compound, symmetry, case, measured, method, remark, result
In3Al3P5Sb, P3m1, "Ge substituting for Al (site 2 of 3), 1 in 12", -, DFT-PBEsol, -, density of states within about 0.4 eV of the Fermi level 0.108 states/eV per atom
YbBi2O4I, P4/mmm, -, volume 17.92 Å³/atom (diffraction), DFT-PBEsol, -, volume 18 Å³ per atom
Mg3HfTi2N6, C2/m, -, -, DFT-HSE06, doubtful, mean electron mass 0.41 electron masses
monoclinic TaBiBa₂O₆, -, "substitutional strontium impurity at the barium site, 1 of 8 replaced", -, SCAN, doubtful: it includes the strain energy of another functional's geometry, substitution energy 0.0 eV
Ga₂Au₄Mg₂Sr₃, P-3m1, "neutral strontium vacancy (12-fold site), 33 atoms per supercell", -, DFT-r2SCAN, -, density of states within about 0.4 eV of the Fermi level 0.485 states/eV per atom
V₃NbTa₄C₈, Pmm2, "substitutional phosphorus impurity at the carbon site (site 4 of 6), 1 of 16 replaced", -, DFT-r2SCAN, -, lattice constant a 3.140 Å; lattice constant b 8.771 Å; lattice constant c 6.244 Å; mean distance from the doped site to its 6 nearest neighbours 2.378 Å; change in volume per atom 3.212 %
CrVP2O8F2, P-1, "neutral F vacancy, 28-atom cell", -, DFT-r2SCAN, -, net spin moment of the cell 7 μB; largest spin moment on one atom 2.486 μB
Ni₇CoFe₄, P-1, -, -, DFT-r2SCAN, -, density of states within about 0.4 eV of the Fermi level 0.743 states/eV per atom; spin polarisation near the Fermi level -63.31 %; largest spin moment on one atom 3.062 μB
BiZrSc, I4/mmm, "substitutional niobium impurity at the zirconium site, 1 of 10 replaced", -, DFT-HSE06, -, density of states within about 0.4 eV of the Fermi level 0.742 states/eV per atom
MnHfAs2O8, I-4m2, -, -, DFT-r2SCAN, not the ground state, largest spin moment on one atom 4.440 μB
Ca3Mg2In2, Immm, "(001) surface, 10.5 Å film", -, BLYP, -, work function 1.3 eV
AlWO₄, P2₁/c, "(010)-oriented surface, 9.0 Å thick film", -, BEEF-vdW, -, work function 5.0 eV
Ru₅TaSi₄, P4/mmm, "(101)-oriented surface, 8.6 Å thick film", -, SG4, doubtful: it includes the strain energy of another functional's geometry, surface energy 3.2 J/m²
CuAg₇, Cmmm, "(100)-oriented surface, 7.8 Å thick film", -, EAM (force field), -, surface energy 1.1 J/m²
AgS₂, P2/c, "neutral oxygen interstitial, 24 atoms per supercell", -, DFT-r2SCAN, -, largest shift of a host atom 0.178 Å
Al₂InSc₅, I4/mcm, "substitutional titanium impurity at the scandium site (6-fold site), 1 of 20 replaced", -, DFT-HSE06, -, density of states within about 0.4 eV of the Fermi level 0.618 states/eV per atom